First-principles data

r2SCAN+D3(BJ) run on C7H12Cl6N6O6 in C2, at 3 GPa finished: maximum first-shell bond length around carbon = 1.785 Å, volume strain ε_V = -11.58 %
M08-HX run on SnHgTl2S4 in No. 5, keeping the Cs2HgSnS4 lattice finished: calculated minimum direct band gap = 4.682 eV
AM05 run on GaAlCu2SSe3 in No. 1 finished: calculated band gap = 0.91 eV
PET-OMat-S (machine-learned potential) run on FePt2Co2 in No. 44 (remark: without LO-TO splitting) finished: highest optical phonon frequency at Γ = 242 cm-1
r2SCAN run on lead iron tantalate (Pb2FeTaO6) in No. 123, (110) in-plane biaxial strain of -3.6%, no out-of-plane cell relaxation (remark: not the ground state) finished: density of states within about 0.2 eV of the Fermi energy = 0.107 states/eV per atom, spin polarization near the Fermi level = -51.27 %, maximum spin magnetic moment on a single atom = 3.993 μB, energy difference ΔE with respect to the unstrained lattice = 47.82 meV atom⁻¹, half-trace of the in-plane stress tensor (compression negative) = -17.57 GPa; vs experimental value: unstrained Pb2FeTaO6 (alloy, R3m): ordered moment = 3.08 μB (for Fe, 10 K, neutron powder diffraction)
HSE06 run on corundum-type indium(III) oxide in No. 167, [0001]–[1-100] shear strain: +0.75% finished: average nearest-neighbor distance = 2.126 Å, min. O–1NN distance = 2.125 Å, maximum first-shell bond length around oxygen = 2.265 Å
r2SCAN+D3(BJ) run on ordered SnS1.5Se0.5 in No. 2, (001) in-plane biaxial strain of -3.6%, no out-of-plane cell relaxation finished: calculated minimum direct band gap = 0.849 eV
optB88-vdW run on C7H5Br2NO2 in No. 2, -3% strain along [001], no Poisson relaxation finished: calculated minimum direct band gap = 2.711 eV
PET-OMat-S (machine-learned potential) run on In2BN3 in P3m1 finished: volume = 12.7 Å3/atom
PBEsol run on BaRhSO6 in P312 (remark: doubtful: the average over energy may be far from the value at the Fermi level itself, and can even change the other way) finished: density of states within about 0.2 eV of the Fermi energy = 0.542 states/eV per atom
SevenNet-l3i5 (machine-learned potential) run on Pb3HgSe2Te2 in No. 65, under biaxial strain of -2.4% in the (010) plane finished: energy difference ΔE with respect to the unstrained lattice = 14.16 meV atom⁻¹, half-trace of the in-plane stress tensor (compression negative) = -3.221 GPa
MACE-MPA-0 (machine-learned potential) run on La4Ge2SSe in No. 10 finished: volume = 29.3 Å3/atom
PET-OMat-S (machine-learned potential) run on AgCo2Nb in No. 225 finished: lowest zone-center optical phonon frequency (negative if imaginary) = 177.6 cm-1
optPBE-vdW run on FeRuZrGe in No. 216 finished: G_H = 84.00 GPa, polycrystalline Young's modulus (Hill) = 219.7 GPa, second-order elastic constant C11 = 316.8 GPa, second-order elastic constant C12 = 127.1 GPa, second-order elastic constant C44 = 77.45 GPa, Poisson's ratio (Hill) = 0.308
MACE-MPA-0 (machine-learned potential) run on Bi8Te3 in R-3m, -1% biaxial strain in the (0001) plane finished: energy difference ΔE with respect to the unstrained lattice = 0.949 meV atom⁻¹, half-trace of the in-plane stress tensor (compression negative) = -0.424 GPa
HSE06+D3(BJ) run on C30H15IN9 in P1 finished: maximum spin magnetic moment on a single atom = 0.092 μB